According to rVV10, C₈H₇Cl₄N₂O₂ (P2₁/m) has a density of states within about 0.4 eV of the Fermi level of 0.062 states/eV per atom. At the vdW-DF2 level, Ag7 Ni1 (Fm-3m) shows a density of states within about 0.4 eV of the Fermi level of 0.348 states/eV per atom. According to r2SCAN+SOC, Te4 W3 (P6₃/m) has a density of states within about 0.4 eV of the Fermi level of 0.566 states/eV per atom. At the MVS level, Br1 Cl3 Cr1 O1 (P1) (on the lattice of MoOBrCl3) shows a density of states within about 0.4 eV of the Fermi level of 0.362 states/eV per atom, a spin polarisation near the Fermi level of 58.27 % and a largest spin moment on one atom of 0.698 μB. According to r2SCAN, spinel GeFe₂O₄ (-3% biaxial strain in the (111) plane, other dimensions held) has a density of states within about 0.4 eV of the Fermi level of 0.337 states/eV per atom, a spin polarisation near the Fermi level of -99.47 %, a largest spin moment on one atom of 3.646 μB, an energy relative to the unstrained cell of 22.33 meV/atom and a mean in-plane stress, positive in tension of -12.76 GPa. In the lab, GeFe2O4 (Fd-3m) shows an ordered moment of 4.05 μB (for Fe, the largest amplitude of a modulated moment, at 1.8 K, by neutron diffraction, on a powder). According to PBEsol, Mg1 Ni6 Sc1 Ti4 (I4/mmm) (-2.4% uniaxial strain along [110], other dimensions held) has a density of states within about 0.4 eV of the Fermi level of 1.044 states/eV per atom, an energy relative to the unstrained cell of 5.025 meV/atom and a uniaxial stress, positive in tension of -4.284 GPa. According to TASK, RhIn3 (P42/mnm) (at 4 GPa) has a density of states within about 0.4 eV of the Fermi level of 0.246 states/eV per atom. According to PBEsol, Pt2NiAl3 (Ibam) has a density of states within about 0.4 eV of the Fermi level of 0.509 states/eV per atom and an energy relative to the P-4m2 order of 11.95 meV/atom. According to PBEsol, Ni1 Pd3 Sb6 Sn2 (R-3) (+1% biaxial strain in the (10-10) plane) has a density of states within about 0.4 eV of the Fermi level of 0.436 states/eV per atom, an energy relative to the unstrained cell of 1.205 meV/atom and a mean in-plane stress, positive in tension of 0.892 GPa. At the OFR2 level, Pt2PdSe6 (P-31m) (P-31m order with 33% unlike pairs) shows a density of states within about 0.4 eV of the Fermi level of 0.315 states/eV per atom. According to PBEsol+SOC, Co4 Ga1 (I4/m) (spins ferromagnetic) has a density of states within about 0.4 eV of the Fermi level of 1.251 states/eV per atom, a largest spin moment on one atom of 1.325 μB and a largest orbital moment on one atom, in size of 0.068 μB. According to MS-B86bl, Ti4Mn3Fe (I4/mmm) (+1.6% uniaxial strain along [001]) has a density of states within about 0.4 eV of the Fermi level of 1.122 states/eV per atom. At the optPBE-vdW level, In5Ga3Bi8 (C2/m) (remark: doubtful) shows a density of states within about 0.4 eV of the Fermi level of 0.620 states/eV per atom. According to r2SCAN, Ti4CoNi3 (Cm) (Cm order with 50% unlike pairs) has a density of states within about 0.4 eV of the Fermi level of 0.731 states/eV per atom. At the LDA level, Al1 N3 P2 (P-3m1) shows a density of states within about 0.4 eV of the Fermi level of 0.185 states/eV per atom. According to optB88-vdW, Ge6 Nb1 Ni6 (P6/mmm) has a density of states within about 0.4 eV of the Fermi level of 0.669 states/eV per atom.